{"formula": "ScInYGaN4", "sg": "P2/m", "xc": "PBEsol", "bulk modulus [GPa]": 174}
{"formula": "ferroelectric LiTaO3", "sg": "R3c", "xc": "SevenNet-0 (machine-learned potential)", "bulk modulus [GPa]": 114, "measured": "bulk modulus 125.9 GPa (single crystal, 298 K, constant E, Reuss value from measured single-crystal elastic constants)"}
{"formula": "orthorhombic TiCoCu2", "sg": "Pmmm", "case": "-0.75% [100] uniaxial strain", "xc": "PBE", "net magnetic moment [μB per atom]": 0.10}
{"formula": "Mg2AgPt", "sg": "Fm-3m", "case": "at 8 GPa", "xc": "PBEsol", "remark": "without LO-TO splitting", "highest zone-center phonon frequency [cm⁻¹]": 318}
{"formula": "B5AlN6", "sg": "R3", "case": "-1% uniaxial strain along [0001]", "xc": "GFN1-xTB (tight binding)", "volume [Å³ per atom]": 6.7}
{"formula": "rocksalt SnAs", "xc": "BLYP", "volume [Å³ per atom]": 27.1}
{"formula": "beta-Ge3N4", "xc": "r²SCAN", "remark": "without LO-TO splitting", "highest zone-center phonon frequency [cm⁻¹]": 916, "measured": "Ge3N4 (Fd-3m): highest zone-centre phonon 854 cm⁻¹ (polycrystal, Raman)"}
{"formula": "Zr2TiN3", "sg": "P21/m", "case": "+2% biaxial strain in the (010) plane", "xc": "SevenNet-0 (machine-learned potential)", "volume [Å³ per atom]": 11.7}
{"formula": "tetragonal WSi2", "sg": "I4/mmm", "case": "-3% uniaxial strain along [100]", "xc": "PBEsol", "density of states within about 0.2 eV of the Fermi level [states/eV per atom]": 0.112, "energy relative to the unstrained cell [meV/atom]": 15.83, "uniaxial stress, positive in tension [GPa]": -12.63}
{"formula": "Na2Cd3Te4", "sg": "P-43m", "case": "at 1.5 GPa", "xc": "PBEsol", "lattice constant a [Å]": 6.606, "density [g/cm³]": 5.147, "mean distance to the nearest neighbour [Å]": 2.860, "shortest distance from Na to its first shell of neighbours [Å]": 2.860, "longest distance from Na to its first shell of neighbours [Å]": 2.861, "change in volume [%]": -4.473}
{"formula": "orthorhombic ZnB4Sn", "sg": "Pmmm", "case": "at 8 GPa", "xc": "optB88-vdW", "density of states within about 0.2 eV of the Fermi level [states/eV per atom]": 0.218}
{"formula": "orthorhombic NiCrO4", "sg": "Cmcm", "case": "-1% [100] uniaxial strain", "xc": "r²SCAN", "longest distance from Ni to its first shell of neighbours [Å]": 2.027, "mean transverse strain [%]": 0.418}
{"formula": "Y6InAlN8", "sg": "C2/m", "xc": "PBEsol", "remark": "doubtful", "mean electronic relative permittivity": 9.912}
{"formula": "tetragonal NdMn2Si2", "sg": "I4/mmm", "case": "-1% [001] uniaxial strain", "xc": "PBEsol", "mean transverse strain [%]": 0.324}
{"formula": "Ga4Sb3Bi", "sg": "Cc", "xc": "r2SCAN+D4", "remark": "doubtful: it includes the strain energy of another functional's geometry", "formation energy [eV per atom]": -0.14}
{"formula": "rock-salt BaS", "sg": "Fm-3m", "case": "+2% uniaxial strain along [001], other dimensions held", "xc": "PBE", "energy relative to the unstrained cell [meV/atom]": 3.411, "uniaxial stress, positive in tension [GPa]": 1.597}
{"formula": "orthorhombic Mg3ZnS3Se", "sg": "Pmm2", "case": "(001) in-plane biaxial strain of -1%", "xc": "WC", "remark": "doubtful", "hole mass (harmonic mean over directions) [m_e]": 0.890}
{"formula": "orthorhombic KNbO3", "case": "(100) in-plane biaxial strain of +2%", "xc": "PBEsol", "lattice constant a [Å]": 3.923, "lattice constant b [Å]": 5.795, "lattice constant c [Å]": 5.812, "density [g/cm³]": 4.524, "mean distance to the nearest neighbour [Å]": 2.062, "shortest distance from Nb to its first shell of neighbours [Å]": 1.868, "measured": "KNbO3 (perovskite, Amm2): a = 4.007 Å (on the paper's own axes); unstrained KNbO3 (Amm2): density 4.59 g/cm³ (298 K)"}
{"formula": "rhombohedral TiTaC2", "sg": "R-3m", "xc": "r²SCAN", "density of states within about 0.2 eV of the Fermi level [states/eV per atom]": 0.276, "mean Fermi velocity [10⁵ m/s]": 7.182}
{"formula": "CsCl-type NiAl", "case": "-1.6% [001] uniaxial strain", "xc": "EAM (force field)", "volume [Å³ per atom]": 11.3, "measured": "unstrained NiAl (Pm-3m): volume 11.96 Å³/atom (diffraction)"}
{"formula": "rhombohedral Si2VMo2N5", "sg": "R3m", "xc": "PET-OMat-S (machine-learned potential)", "volume [Å³ per atom]": 9.0}
{"formula": "Pt3PdSi4", "sg": "Pm", "case": "+2.4% biaxial strain in the (100) plane", "xc": "PBEsol", "density of states within about 0.2 eV of the Fermi level [states/eV per atom]": 0.258, "energy relative to the unstrained cell [meV/atom]": 15.45, "mean in-plane stress, positive in tension [GPa]": 6.659}
{"formula": "orthorhombic HfZrTi2Si8", "sg": "Amm2", "xc": "SCAN", "remark": "doubtful: it includes the strain energy of another functional's geometry", "formation energy [eV per atom]": -0.55}
{"formula": "rock-salt CdTe", "sg": "Fm-3m", "xc": "PBE", "remark": "doubtful", "volume [Å³ per atom]": 28.5, "measured": "CdTe (F-43m): volume 34.01 Å³/atom (diffraction)"}
{"formula": "hexagonal CuZn2O3", "sg": "P63mc", "xc": "PBE", "energy relative to the P3m1 order with 33% unlike pairs [meV/atom]": 1.224}
{"formula": "tetragonal Rb2Zr2O5", "sg": "P4/mmm", "xc": "PBE", "volume [Å³ per atom]": 17.3}
{"formula": "orthorhombic TiSi", "sg": "Cmmm", "case": "+1.6% [001] uniaxial strain", "xc": "LDA", "remark": "without LO-TO splitting", "highest zone-center phonon frequency [cm⁻¹]": 358}
{"formula": "monoclinic In2YAl3N6", "sg": "Cm", "case": "(001) in-plane biaxial strain of -0.5%", "xc": "PET-OMat-S (machine-learned potential)", "volume [Å³ per atom]": 13.4}
{"formula": "rhombohedral CaLu2ZrCu4", "sg": "R-3m", "xc": "MACE-MPA-0 (machine-learned potential)", "volume [Å³ per atom]": 19.8}
{"formula": "tetragonal CuNi", "sg": "P4/nmm", "xc": "PBE", "formation energy [eV per atom]": 0.02}
{"formula": "orthorhombic SnGeSeTe", "sg": "Pmn21", "case": "+0.75% [100] uniaxial strain", "xc": "HSE06@PBE", "calculated smallest direct gap [eV]": 0.862}
{"formula": "SnSSe", "case": "two-dimensional structure, +2.4% in-plane biaxial strain", "xc": "PBEsol", "remark": "doubtful", "ionization potential [eV]": 6.27}